DFT results

vdW-DF2 gives a (100)-oriented surface of ZnCdMg2O4 in I-42m, tetragonal (4.7 Å film) (remark: doubtful: it includes the strain energy of another functional's geometry) a surface energy per unit area of 2.16 J/m2. r2SCAN+SOC predicts that a (0001)-oriented surface of Ni9Ti2Zr in R-3m, rhombohedral (12.5 Å film) has a vacuum work function of 4.96 eV. r2SCAN+SOC predicts that a (11-20)-oriented surface of tristrontium dibismuthide in P-3m1, trigonal (8.4 Å film) has an ionization energy of 3.29 eV. DFT (r2SCAN) predicts that Cl substituting for Te (site 3 of 3) in La6GeTe5 in C2/m (1 in 15) has an a-axis length of 7.888 Å, a cell length b of 13.69 Å, a c lattice constant of 7.900 Å, a doped-site bond distance d_avg, averaged over the 6 nearest neighbours of 3.300 Å and a change in average atomic volume of -0.939 %. r2SCAN+D3(BJ)-ATM gives a (100)-oriented surface of V2InYO8 in I-4m2, tetragonal (3.5 Å film) an ionization energy of 7.55 eV. r2SCAN+rVV10 predicts that the (100) surface of Ti2Ni2Ga in P4/mbm (10.0 Å film) has a surface energy per unit area of 2.64 J/m2. PBEsol+D3(BJ) gives the (11-20) surface of RbPbTlBr6 in P312 (3.8 Å film) a calculated minimum direct energy gap of 2.034 eV. DFT (PBEsol) predicts that a (100)-oriented surface of NiCo2Rh in I4/mmm, tetragonal (7.1 Å film) has a near-Fermi-level density of states (DOS, window half-width ≈ 0.2 eV) of 1.296 states/eV per atom, a spin polarization P close to the Fermi level of -61.19 % and a max. atomic spin moment ms of 2.004 μB. r2SCAN+rVV10 predicts that a neutral O vacancy (next to 2 Sn) in Ba3AlSn2O9 in P-3m1 (30-atom cell, from the pure elements) has an energy of formation of 1.25 eV. DFT (PBEsol) predicts that strontium disulfide in C2/c, monoclinic has a calculated largest energy gap near the Fermi level of 1.214 eV and a calculated energy gap between occupied and unoccupied states of 1.214 eV. When SrS2 (C2/c) is measured, the band gap is 2.47 eV (nanostructure, diffuse reflectance). DFT (PBEsol) gives a (110)-oriented surface of ordered SnSe0.25Te0.75 in P2/c, monoclinic (11.1 Å film) a mean nearest-neighbour (NN) spacing of 2.914 Å, a slab thickness between the outermost nuclei of 9.842 Å and a minimum distance between any two atoms of 2.750 Å. hybrid DFT (HSE06) predicts that the Cl_S defect (site 6 of 7) in CdAg4Ge2S7 in Cc, monoclinic (1 in 14) has a calculated largest energy gap near the Fermi level of 0.898 eV, a calculated energy gap between occupied and unoccupied states of 0.898 eV, a total magnetization of the cell of 1 μB and a max. atomic spin moment ms of 0.225 μB. r2SCAN+D3(BJ)-ATM+SOC gives the Cs_K defect (8-fold site) in ZnK3F6 in I4/m, tetragonal (1 in 9) a ΔE_sub of 0.00 eV. hybrid DFT (HSE06) gives In2SrBa2P4 in C2/m, monoclinic a mean P NN distance of 2.562 Å. TM predicts that the (110) surface of Sr2AgBi in Fm-3m (14.0 Å film) has a vacuum work function of 2.97 eV. DFT (PBEsol) gives Nb2WTiC4 in R3m (remark: without LO-TO splitting) a highest-frequency Γ mode without LO–TO splitting of 679 cm⁻¹.